HgZnS2 (P63mc) was studied in GGA-PBEsol (remark: without LO-TO splitting), where its top optical phonon equals 330 cm-1.

Cu2SSe (P-6m2) was studied in MACE-MPA-0 (machine-learned potential) (remark: doubtful: it relaxed to a cell whose proportions differ from the given one's by over 8%; without LO-TO splitting), where its top optical phonon equals 194 cm-1.

Within GGA-PBEsol, wurtzite Si0.5Ge0.5 (remark: without LO-TO splitting) is found to have a top optical phonon of 404 cm-1. In experiments on Si0.5Ge0.5 (diamond-type random alloy, Fd-3m), the highest zone-centre phonon is 490 cm⁻¹ (film, 300 K, Raman scattering).

trigonal CaZn5O6 (P3m1) was studied in r²SCAN (remark: without LO-TO splitting), where its top optical phonon equals 620 cm-1.

Ta2Nb3N5 (P-6m2) was studied in r²SCAN (remark: without LO-TO splitting), where its top optical phonon equals 628 cm-1.

Within SevenNet-l3i5 (machine-learned potential), tetragonal WNbCuAl5 (P4/mmm) (remark: without LO-TO splitting) is found to have a top optical phonon of 341 cm-1.

Within DFT-LDA, an ultrathin sheet of ScSbSe2Te (remark: without LO-TO splitting) is found to have a top optical phonon of 260 cm-1.

Within GGA-PBE, TaGa3 (I4/mmm) (-1% biaxial strain in the (001) plane) (remark: without LO-TO splitting) is found to have a top optical phonon of 234 cm-1.

Within PET-MAD-S 1.6 (machine-learned potential), monoclinic In4Ga2P3As3 (Cm) (remark: without LO-TO splitting) is found to have a top optical phonon of 328 cm-1.

Zn2CdO3 (Cmc21) was studied in PET-OMat-S+D3(BJ) (machine-learned potential) (remark: without LO-TO splitting), where its top optical phonon equals 518 cm-1.

Within PET-OMat-S (machine-learned potential), AuAg2Sn3 (Cmmm) (remark: without LO-TO splitting) is found to have a top optical phonon of 108 cm-1.

Within DFT-LDA, orthorhombic ScVSi2 (Pmn2_1) (remark: without LO-TO splitting) is found to have a top optical phonon of 451 cm-1.

PbSi4C4Sn (P3m1) was studied in PET-OMat-S (machine-learned potential) (remark: without LO-TO splitting), where its top optical phonon equals 836 cm-1.

Within GGA-PBE, AgBr (F-43m) (remark: without LO-TO splitting) is found to have a top optical phonon of 97 cm-1. In the lab, AgBr (Fm-3m) shows a highest zone-centre phonon of 79 cm⁻¹ (290 K, far-infrared reflection).

monoclinic Sn7S2Se5 (C2/m) was studied in PET-MAD-S 1.6 (machine-learned potential) (remark: without LO-TO splitting), where its top optical phonon equals 183 cm-1.

Within GGA-PBEsol, CaC2-type SrC2 (remark: without LO-TO splitting) is found to have a top optical phonon of 1839 cm-1. Experimentally, it has a highest zone-centre phonon of 1850 cm⁻¹ (powder).

Within GGA-PBEsol, rutile GeO2 (P42/mnm) (at 3 GPa) (remark: without LO-TO splitting) is found to have a top optical phonon of 834 cm-1. When GeO2 (rutile-type, P42/mnm) at ambient pressure is measured, the highest zone-centre phonon is 873 cm⁻¹ (300 K, micro-Raman spectroscopy).

Within Stillinger-Weber (force field), Zn2STe (P3m1) (remark: without LO-TO splitting) is found to have a top optical phonon of 419 cm-1.

cubic LiPtCd2 (Fm-3m) (keeping the LiPtIn2 lattice) was studied in PET-OMAD-S (machine-learned potential) (remark: without LO-TO splitting), where its top optical phonon equals 298 cm-1.

cubic LiAg2Cd (Fm-3m) was studied in GGA-PBE (remark: without LO-TO splitting), where its top optical phonon equals 282 cm-1.

Within PET-OMat-S+D3(BJ) (machine-learned potential), tetragonal LiCaSb (P4/nmm) (remark: without LO-TO splitting) is found to have a top optical phonon of 396 cm-1.

monoclinic AgInCuSn (Pm) was studied in PET-MAD-S 1.6 (machine-learned potential) (remark: without LO-TO splitting), where its top optical phonon equals 183 cm-1.

Co4OsN4 (P-43m) was studied in PET-OMat-S (machine-learned potential) (remark: without LO-TO splitting), where its top optical phonon equals 688 cm-1.

Within PET-OMat-S (machine-learned potential), Ti3Sn (Pm-3m) (remark: without LO-TO splitting) is found to have a top optical phonon of 231 cm-1.